## TiSi2O6 (C222)
HSEsol results
calculated minimum direct energy gap: 6.074 eV

## AlN (F-43m), +2% biaxial strain in the (111) plane, other dimensions held
GW (G₀W₀@PBE) results
calculated minimum direct energy gap: 5.244 eV
experiment: AlN (F-43m): smallest direct gap 5.93 eV (film, spectroscopic ellipsometry)

## Cr4CdSb3O12 (Im-3)
PBE+U results
total magnetic moment per atom: 0.6 Bohr magnetons per atom

## trigonal tellurium
LDA results
remark: doubtful
VRH shear modulus G: 27.47 GPa
polycrystalline Young's modulus (Hill): 68.41 GPa
single-crystal elastic constant C11: 68.76 GPa
single-crystal elastic constant C12: 16.53 GPa
single-crystal elastic constant C13: 39.86 GPa
single-crystal elastic constant C33: 92.44 GPa
experiment: shear modulus 16 GPa (trigonal), Young's modulus 40 GPa (hexagonal), C11 32.8 GPa (trigonal, adiabatic), C12 9.1 GPa (single crystal), C13 24.5 GPa (single crystal), C33 71 GPa (single crystal)